Computed values

compound & space group & method & remark & result & experimental value \\
\hline
HgCdO2 (100)/ScPtSb (110) & - & r²SCAN+rVV10 & - & work per unit area to separate the interface into two free surfaces 1.96 J m-2; minimum distance across the interface d_min 2.00 Å; interface dipole 0.642 eV & - \\
TaB2 (0001)/ScAlN2 (010) [wurtzite (10-10)] & - & r²SCAN+rVV10 & this method failed a lab check: work of separation & work per unit area to separate the interface into two free surfaces 2.39 J m-2 & - \\
bilayer with SiH on top of SbI3 & - & r²SCAN+rVV10 with HSE06 band edges & - & conduction band discontinuity ΔE_c (positive if higher in the top layer) 1.38 eV & - \\
Bi2TeO6 (010)/GaP (100) & - & r²SCAN+rVV10 with HSE06 band edges & - & valence band discontinuity ΔE_v (positive if higher in the film) -0.919 eV; conduction band discontinuity ΔE_c (positive if higher in the film) -0.166 eV & - \\
Ag(111) on NbN(001) (rock salt structure) & - & r²SCAN+rVV10 & - & reversible work per unit area to separate the interface into two free surfaces 1.65 J m-2; work of adhesion W_ad (at most 2γ_metal) 1.65 J m-2; contact angle (CA) 70.8 deg; interfacial separation 2.66 Å & - \\
As (0001)/Cu2HgSiS4 (010) & - & r²SCAN+rVV10 & this method failed a lab check: work of separation & work per unit area to separate the interface into two free surfaces 0.447 J m-2 & - \\
ordered CdTe0.25S0.75 & P-43m & HSE06 with spin-orbit coupling where it matters, at 300 K & - & density of states effective mass of holes calculated with the HSE06 hybrid functional 1.20 m_e & - \\
TiAl (001)/Ge2As2Te5 (0001) & - & r²SCAN+rVV10 & - & minimum distance across the interface d_min 2.65 Å; interface dipole 0.291 eV & - \\
CaSe (100)/tetragonal BaTiO3 (110) & - & r²SCAN+rVV10 with HSE06 band edges & - & valence band discontinuity ΔE_v (positive if higher in the film) 2.45 eV; conduction band discontinuity ΔE_c (positive if higher in the film) 2.01 eV & - \\
Ti4O5 (101)/Cu (100), coincidence cell 3 & - & r²SCAN+rVV10 & - & work per unit area to separate the interface into two free surfaces 2.80 J m-2; minimum distance across the interface d_min 2.35 Å; contact potential difference Φ(film) − Φ(substrate) -1.27 eV & - \\
AlB2-type ZrB2 & P6/mmm & r²SCAN+rVV10 & - & DFT (r2SCAN+rVV10) work of adhesion to the magnesium (0001) surface 4.31 J m-2; wetting ratio with the magnesium (0001) surface calculated using r2SCAN with the rVV10 van der Waals correction 3.045 & - \\
film of hexagonal C (0001) on PdF4 (110) & - & r²SCAN+rVV10 with HSE06 band edges & this method failed a lab check: a barrier's change between two metals on one substrate & electron barrier height 0.958 eV; hole barrier height 2.00 eV & - \\
interface of GaAsSb (37.5% Sb) with GaSb on GaAs0.3125Sb0.6875(110) & - & HSE06 with spin–orbit coupling & - & conduction band discontinuity ΔE_c (positive if higher in the second layer) 0.618 eV; valence band discontinuity ΔE_v (positive if higher in the first layer) -0.387 eV; theoretical bandgap of the first layer 0.331 eV; theoretical bandgap of the second layer 0.562 eV & - \\
Pt (111)/Sr4P2O (001), coincidence cell 3 & - & r²SCAN+rVV10 & this method failed a lab check: work of separation & work per unit area to separate the interface into two free surfaces 1.96 J m-2 & - \\
Ir(111) on Nb2O5(110) (B-type pentoxide structure) & - & r²SCAN+rVV10 with HSE06 band edges & - & electron barrier height 1.50 eV & - \\
β-W (111)/hexagonal C (0001) & - & r²SCAN+rVV10 & - & work per unit area to separate the interface into two free surfaces 1.27 J m-2; minimum distance across the interface d_min 2.32 Å; contact potential difference Φ(film) − Φ(substrate) -0.0646 eV & - \\
film of C49-TiSi2 on InAs (100) & - & r2SCAN & - & interfacial energy σ 0.372 J m-2 & - \\
Rh in contact with SiO2 & - & r²SCAN with HSE06 band edges & a learned potential made the glass; doubtful & hole barrier height 4.39 eV & - \\
Ni3Si in contact with HfO2 & - & r2SCAN & a learned potential made the glass; this method failed a lab check: effective work function on HfO₂ & effective metal work function 4.19 eV & - \\
MoP2 (010)/PtO2 (110) & - & r²SCAN+rVV10 & this method failed a lab check: work of separation & work per unit area to separate the interface into two free surfaces 2.33 J m-2 & - \\
Rh(001) on NaTaO3(001) (orthorhombic perovskite structure) & - & r²SCAN+rVV10 & this method failed a lab check: a work of adhesion's change between two substrates & reversible work per unit area to separate the interface into two free surfaces 1.44 J m-2; work of adhesion W_ad (at most 2γ_metal) 1.44 J m-2; contact angle (CA) 122 deg & - \\
Ta (110)/YGe3 (010) & - & r²SCAN+rVV10 & - & minimum distance across the interface d_min 2.66 Å & - \\
Ti2CS MAX phase & - & r2SCAN & - & volume per atom 12 Å³/atom & volume = 12.49 Å³/atom (diffraction) \\
Lu3Si in contact with HfO2 & - & r2SCAN & a learned potential made the glass & vacuum work function of the electrode cleaved from the insulator 3.14 eV; unrelaxed interfacial separation energy per unit area 3.92 J m-2 & - \\